First-principles data

formula & symmetry & case & method & V/N [Å³ per atom] & measured \\
\hline
HfPdGe & P-6m2 & - & WC & 17 & - \\
Nb$_{3}$MoRu$_{2}$ & Cmmm, No. 65 & +1.5% equibiaxial strain in (001) & HSE06 & 16 & - \\
AgCuIn & I4mm & - & PET-OMAD-S (machine-learned potential) & 16 & - \\
MgNi5 & Cmmm & - & EAM (force field) & 13 & - \\
AuGeAs & P3m1 & - & r²SCAN & 19 & - \\
LaBr2 & R3m & +1.2% biaxial strain in the (0001) plane & vdW-DF3-opt1 & 33 & unstrained LaBr2 (P63/mmc): volume = 33.71 Å³/atom (diffraction) \\
AlB2-type ScZn$_{2}$ & - & - & r²SCAN & 17 & - \\
D0a NbNi$_{3}$ & - & -0.8% equibiaxial strain in (010) & HSE06 & 12 & unstrained NbNi3 (Pmmn): volume = 12.44 Å³/atom (diffraction) \\
Ag$_{5}$Zn & Pmmm, No. 47 & - & HSE06 & 17 & - \\
ordered Ti$_{0.5}$Hf$_{0.5}$Ga$_{3}$ & P4/mmm, No. 123 & - & LDA & 15 & - \\
TaInSe$_{2}$ & P-6m2, No. 187 & - & r²SCAN & 24 & - \\
Ca$_{3}$STe$_{2}$ & I4/mmm, No. 139 & - & r²SCAN & 30 & - \\
ZnTe & P63/mmc & - & r²SCAN & 24 & ZnTe (F-43m): volume = 28.08 Å³/atom (diffraction) \\
Hg3AsClI2 & Pm & - & B3PW91 & 37 & - \\
TiNb$_{2}$Pt & Ama2, No. 40 & - & PET-OMAD-S (machine-learned potential) & 16 & - \\
AlTiSr2O6 & Fm-3m & - & LDA & 11 & - \\
Nb$_{4}$V$_{2}$C$_{3}$ & P31m, No. 157 & - & r²SCAN & 13 & - \\
Mg3Cu6Al2Ga & C2/m & - & GGA-PBEsol & 14 & - \\
K$_{6}$B$_{2}$AsP$_{3}$ & P1, No. 1 & - & BEEF-vdW & 31 & - \\
ordered ZnS$_{0.4}$Se$_{0.6}$ & Imm2, No. 44 & ε_[010] = +2.4%, uniaxial & r²SCAN & 22 & - \\
V$_{2}$Pt$_{3}$Pd & Pmm2, No. 25 & - & vdW-DF-cx & 14 & - \\
CsKTe & F-43m, No. 216 & - & MACE-MPA-0+D3(BJ) (machine-learned potential) & 51 & - \\
LaYAg$_{2}$ & Fm-3m, No. 225 & - & PET-OMat-S (machine-learned potential) & 26 & - \\
Pb$_{3}$Sn$_{3}$S$_{2}$Se$_{4}$ & P-3m1, No. 164 & ε_[1-100] = +1.5%, uniaxial & PET-OMAD-S (machine-learned potential) & 27 & - \\